crystal & symmetry & case & experiment & theory & remark & highest-frequency Γ mode without LO–TO splitting [cm^-1] \\
\hline
La5ScIn2N2 & I4/mmm & - & - & r2SCAN & without LO-TO splitting & 400 \\
CaGaH5 & F-43m & - & - & PBEsol & without LO-TO splitting & 1828 \\
Na4RaP2 & R-3m & - & - & PBEsol & without LO-TO splitting & 239 \\
SrSn5 & P6/mmm & - & - & SOGGA11 & without LO-TO splitting & 138 \\
Pd2GeSi & Pmc2_1 & - & - & PBEsol & without LO-TO splitting & 349 \\
molybdenum triselenide & Imma & - & - & HSE06 & without LO-TO splitting & 284 \\
Ir5RhSi4 & C2/m & +2.4% biaxial strain in the (001) plane & - & PBEsol & without LO-TO splitting & 448 \\
CZTSe & I-42m & +2% (110) biaxial strain & unstrained Cu2ZnSnSe4 (I-4): highest zone-centre phonon 236 cm⁻¹ (powder, Raman) & PBEsol & without LO-TO splitting & 217 \\